Calculated properties

With B3LYP, we obtain for a Ti_In center in CuAu-ordered CuInS2 (1 in 8) (remark: doubtful) a calculated maximum gap around the Fermi energy of 1.593 eV. In the lab, undoped CuInS2 (I-42d) shows a band gap of 1.5 eV (optical absorption and thermoreflectance).

Calculations on a F_O center (2-fold site) in NiZnGeO4 (Cmcm) (1 in 16) with HSE06 hybrid DFT (remark: not the ground state; doubtful: the moment doesn't fit the electron count, so bands are partly filled on this k-mesh) yield a calculated maximum gap around the Fermi energy of 2.803 eV, a calculated energy gap between occupied and unoccupied states of 0.000 eV, a net μ_spin per cell of 7.25 μ_B and a largest atomic spin magnetic moment of 1.737 μ_B.

With r2SCAN meta-GGA, we obtain for a Zn_Al center in indium gallium aluminum arsenide InGa2AlAs4 (Amm2) (1 in 4) a calculated maximum gap around the Fermi energy of 0.818 eV and a calculated energy gap between occupied and unoccupied states of 0.000 eV.

With r2SCAN meta-GGA, we obtain for a Ti_Ag center in delafossite AgGaO2 (R-3m) (1 in 7) (remark: doubtful: the moment doesn't fit the electron count, so bands are partly filled on this k-mesh) a calculated maximum gap around the Fermi energy of 0.780 eV and a calculated energy gap between occupied and unoccupied states of 0.000 eV. In experiments on undoped AgGaO2 (α, R-3m), the band gap is 2.4 eV.

With HSE06 hybrid DFT, we obtain for Mg substituting for Zn in ZnGeO3 (Pnma) (1 in 8) a calculated maximum gap around the Fermi energy of 4.143 eV and a calculated energy gap between occupied and unoccupied states of 4.143 eV.

Calculations on a Zr_Y center in calcium yttrium copper telluride CaYCuTe3 (Cmcm) (1 in 6) with HSE06 hybrid DFT yield a calculated maximum gap around the Fermi energy of 0.770 eV and a calculated energy gap between occupied and unoccupied states of 0.000 eV.

With DD-RSH-CAM, we obtain for a Vac_Ca^{0} center in calcium gallium oxide CaGa2O4 (Fd-3m) (28-atom cell) (remark: doubtful) a calculated maximum gap around the Fermi energy of 3.431 eV.

Calculations on P substituting for Se in BaAg2SnS2Se2 (C2) (1 in 8) with HSE06 hybrid DFT yield a calculated maximum gap around the Fermi energy of 1.008 eV and a calculated energy gap between occupied and unoccupied states of 0.000 eV.